DFT results

We ran HSE06@PBE on an atomically thin sheet of ZnSnO<sub>2</sub> and found that its computed band gap E<sub>g</sub> is 3.36 eV.

When Hf<sub>3</sub>CN<sub>2</sub> in C2/m, no. 12 (39% unlike-species pairs, C2/m ordering) is calculated with AM05, the computed band gap E<sub>g</sub> is 0.00 eV.

We ran PBEsol on Sr<sub>2</sub>TiSnO<sub>6</sub> in P4/mmm, no. 123 (uniaxial strain ε = +0.5% along [100]) and found that its computed band gap E<sub>g</sub> is 2.88 eV.

When Sc3InN4 in P21/m is calculated with PBE0, the computed band gap E<sub>g</sub> is 2.62 eV.

We ran r2SCAN on ordered Sn<sub>0.25</sub>Si<sub>0.75</sub>C in P-43m, no. 215 (uniaxial strain ε = +0.8% along [111]) and found that its computed band gap E<sub>g</sub> is 2.01 eV.

We ran LDA on Ruddlesden-Popper Ba2SnO4 in I4/mmm and found that its computed band gap E<sub>g</sub> is 2.71 eV.

Experimentally, AlP (F-43m) has a band gap of 2.45 eV (300 K, indirect). We ran rSCAN on aluminium phosphide (AlP) in P6<sub>3</sub>/mmc, no. 194 and found that its computed band gap E<sub>g</sub> is 0.00 eV.

We ran HSE06 on AgSbTi<sub>2</sub>O<sub>6</sub> in R3, no. 146 and found that its computed band gap E<sub>g</sub> is 3.46 eV.

We ran HSE06@PBE on NaBaBi in P-62m (+1.5% biaxial strain in the (0001) plane) and found that its computed band gap E<sub>g</sub> is 0.82 eV.

When KYHf<sub>2</sub>Se<sub>6</sub> in Amm2, no. 38 is calculated with HSE06@PBE, the computed band gap E<sub>g</sub> is 1.06 eV.

We ran PBE on TiMoCoAl<sub>5</sub> in P4/mmm, no. 123 and found that its computed band gap E<sub>g</sub> is 0.00 eV.

We ran WC on HfVSe<sub>4</sub> in Cmmm, no. 65 and found that its computed band gap E<sub>g</sub> is 0.00 eV.

Measurements on WO3 (P6/mmm) find a band gap of 2.81 eV (nanostructure, UV-vis diffuse reflectance). We ran PBE on hexagonal tungsten(VI) oxide in P6/mmm, no. 191 and found that its computed band gap E<sub>g</sub> is 0.50 eV.

When Ge2Sc2SeTe4 in Cm is calculated with PBEsol (remark: doubtful), the computed band gap E<sub>g</sub> is 0.60 eV.

When Hf<sub>2</sub>TiSiO<sub>8</sub> in I-4m2, no. 119 (uniaxial strain ε = -2.4% along [110]) is calculated with HSE03, the computed band gap E<sub>g</sub> is 5.25 eV.

Experimentally, GaN (wurtzite) has a band gap of 3.5 eV (direct, T up to about 10 K). When gallium(III) nitride (GaN) in Fmm2, no. 42 is calculated with GW (G0W0 from PBE), the computed band gap E<sub>g</sub> is 1.67 eV.